PET-OMAD-S (machine-learned potential) run on delafossite AgAlO2 (space group R-3m), +0.8% biaxial strain in the (10-10) plane finished: volume = 11.1 Å³/atom; vs observed: unstrained AgAlO2 (P63/mmc): volume = 11.09 Å³/atom (diffraction)
HSE06 run on HfZrMo2Si2 (space group I4mm) finished: volume = 16.8 Å³/atom
PBEsol run on VMn2Al (space group I4/mmm) (remark: doubtful) finished: volume = 11.8 Å³/atom
PBEsol run on GaTaO4 (space group Cmmm), +2% uniaxial strain along [010] finished: volume = 11.0 Å³/atom
PBEsol run on Ga3AlN4 (space group Pm) finished: volume = 11.1 Å³/atom
r²SCAN run on LiLu2RuO6 (space group P2_1/c), -0.8% uniaxial strain along [010] finished: volume = 10.9 Å³/atom
LAK run on Cu3Au-type CrPt3 finished: volume = 15.4 Å³/atom; vs observed: volume = 14.52 Å³/atom (diffraction)
HSE06 run on Hg2Ga2O5 (space group R3m) finished: volume = 12.8 Å³/atom
PET-OMAD-S+D3(BJ) (machine-learned potential) run on SnCl3 (space group C2/m), at 8 GPa (remark: doubtful: the cells may differ in a second way, such as a distortion that only some of them made, so their differences needn't come from the stated change) finished: volume = 21.2 Å³/atom
HSE06 run on Ge2Sn4SiC (space group Amm2), +1.6% uniaxial strain along [100] finished: volume = 25.1 Å³/atom
HSE06 run on Fe5Al4Si (space group P4/mmm), +3% biaxial strain in the (110) plane (remark: doubtful: the cell isn't fully relaxed) finished: volume = 12.4 Å³/atom
HSE06 run on Mg7S2Se3Te2 (space group R3m) finished: volume = 27.2 Å³/atom
r²SCAN run on HfNb2Au9 (space group P-3m1) finished: volume = 18.0 Å³/atom
PBEsol run on Rb2K2BeAsP (space group R3m), -1% uniaxial strain along [11-20] finished: volume = 34.2 Å³/atom
EAM (force field) run on TiCoAl2 (space group P4/mmm) finished: volume = 15.3 Å³/atom
OFR2 run on NiSn (space group P6_3/mmc) finished: volume = 16.8 Å³/atom; vs observed: volume = 18.18 Å³/atom (diffraction)
PBEsol run on Ta4Ti3 (space group P6/mmm) finished: volume = 17.0 Å³/atom
r²SCAN run on MoCuAl4 (space group P4/mmm) finished: volume = 17.0 Å³/atom
HSE06 run on BaSrCaFeS6 (space group F-43m) finished: volume = 23.7 Å³/atom
r²SCAN run on ZrIr2Ni (space group P4/mmm) finished: volume = 14.7 Å³/atom
r²SCAN run on AgAlGeSeS3 (space group P1) finished: volume = 23.0 Å³/atom
HSE06 run on YTiS (space group P4/nmm) finished: volume = 20.6 Å³/atom
rev-vdW-DF2 run on ScHf3Ta2 (space group P-62m) finished: volume = 20.9 Å³/atom
r²SCAN run on TiPdSi2 (space group Pmn21) finished: volume = 14.3 Å³/atom
HSE06 run on HgIn4P4Se (space group R3m) finished: volume = 26.3 Å³/atom
r2SCAN+D3(BJ) run on Nb4Si3GeSe4 (space group I-42m) finished: volume = 18.4 Å³/atom
MACE-MPA-0 (machine-learned potential) run on TiNbAl6 (space group Cmmm) finished: volume = 15.5 Å³/atom
HSE06 run on Zn4TaPN6 (space group Cm) finished: volume = 11.6 Å³/atom
r2SCAN+D3(BJ)-ATM run on Mo10AlSn (space group C2/m) finished: volume = 15.8 Å³/atom
LDA run on Mg2Si (space group Fm-3m), +1.2% uniaxial strain along [001] finished: volume = 20.9 Å³/atom; vs observed: unstrained Mg2Si (Fm-3m): volume = 21.22 Å³/atom (diffraction)
SCAN+rVV10 run on LiZrSe2 (space group P-3m1) finished: volume = 19.9 Å³/atom
LDA run on Pb4SnS3Se2 (space group Imm2) finished: volume = 25.8 Å³/atom